At the r2SCAN+SOC level, NiAs-type CuSn shows a volume of 18.6 A^3/atom. Experimentally, it has a volume of 19.33 Å³/atom (diffraction).
At the TM level, AlGaCdSTe2Se (P1, no. 1) shows an electron band mass of 0.24 m_0.
At the HISS level, Y2NiZn (P4/mmm) shows an electronic DOS in a window of about ±0.2 eV centered on the Fermi energy of 0.433 states/eV per atom.
According to PBEsol, CdMg2S2O (Cm) has a volume of 19.1 A^3/atom.
According to PBEsol, CsICl2 (R-3m, no. 166) has a static dielectric constant of 9.0.
According to LDA, Li2BaTe2 (I4/mmm) has a calculated VBM–CBM gap of 1.21 eV.
At the r2SCAN level, Pb2KCsO3 (C2, no. 5) shows a static dielectric constant of 9.6.
At the LDA level, Ti (P6/mmm, no. 191) (+1.5% uniaxial strain along [0001]) shows a lowest zone-center optical phonon frequency (negative if imaginary) of 121.6 cm⁻¹.
At the PBEsol level, InGa3P3As (Amm2) shows a volume of 22.0 A^3/atom.
At the HSE06 level, ordered Cs0.5K0.5CdAs0.25P0.75 (Cm, no. 8) (at 1 GPa) shows a calculated VBM–CBM gap of 0.92 eV.
According to BLYP, PbClBr (P4/nmm) has a calculated lowest direct band-gap energy E_dir of 2.651 eV.
At the PBEsol level, Sc4P3Se (I4/mmm) shows a lowest zone-center optical phonon frequency (negative if imaginary) of 122.0 cm⁻¹, a 300 K lattice-scattering resistivity in the basal plane of 13.89 μΩ-cm, a phonon-limited resistivity along the c axis at 300 K of 15.49 μΩ-cm, an electron-phonon coupling constant λ of 0.178 and an electron mean free path (EMFP) at 300 K of 15.53 nm.
According to r2SCAN0+SOC, AuIn2AlO6 (P-1, no. 2) has a calculated VBM–CBM gap of 4.69 eV.
At the TM level, AlB2-type ScB2 shows a volume of 9.9 A^3/atom. Experiment gives it a volume of 10.08 Å³/atom (diffraction).
At the vdW-DF3-opt1 level, ordered Cd0.5Zn0.5Ga3 (P4/mmm, no. 123) shows a calculated VBM–CBM gap of 0.00 eV.
According to rev-vdW-DF2, In4Sr (I4/mmm, no. 139) (remark: doubtful: it includes the strain energy of another functional's geometry) has a formation energy from the elements of -0.27 eV/atom.